Within PBEsol+DMFT, CsLiMnTe2 in I-4m2 (-1.6% biaxial strain in the (001) plane) (remark: not the ground state) is found to have a largest long-lived d-shell local moment in the paramagnetic state of 4.807 Bohr magnetons and a largest instantaneous d-shell magnetic moment of 4.827 Bohr magnetons. SnGeS₄ in Pc was studied in LDA (VWN) (remark: doubtful: it includes the strain energy of another functional's geometry), where its ΔE_mix vs. Pna21 SnS₂ and Pna21 GeS₂ equals -5.043 meV per atom. Within PBEsol, In₃Al₂P₂Bi₃ in R3m (with the lattice vectors of In₃Al₂P₂Sb₃) (remark: without LO-TO splitting) is found to have a highest-frequency Γ mode without LO–TO splitting of 324 cm-1. Ag₂CdSiTe₄ in I-42m was studied in MACE-MPA-0 (machine-learned potential), where its enthalpy of formation equals -0.21 eV per atom. IrTeBr in P3m1 (with the lattice vectors of IrTeCl) was studied in rev-vdW-DF2, where its lowest zone-centre optic mode frequency (negative when imaginary) equals 121.9 cm-1. Within PBEsol, CaCo₂Si₂ in I4/mmm (ε_[110] = +3%, uniaxial) is found to have a volume per atom of 14.7 Å3/atom. B2Cl3I3 in P-6 (at 1.5 GPa) was studied in HSE06+D3, where its computed direct gap E_g,dir equals 3.597 eV. Experimentally, unstrained CdZnSe2 (alloy, F-43m) has a band gap of 2.1 eV (experimental value quoted from Adachi's 2009 compilation). Within r2SCAN0, CdZnSe2 in P-4m2 (-2% biaxial strain in the (001) plane) is found to have a computed E_gap of 2.75 eV. Within PBEsol, AgAuAlAsS₄ in P1 is found to have a conduction-band effective mass of 0.53 m_e. Within r2SCAN+SOC, K₂Na₂SSe in P4mm is found to have a computed E_gap of 2.75 eV. Within revTPSS, Pd2AuZn3 in P4/mmm is found to have a computed E_gap of 0.00 eV. Within rev-vdW-DF2, AlPbTe₃ in P-31m (remark: without LO-TO splitting) is found to have a highest-frequency Γ mode without LO–TO splitting of 228 cm-1.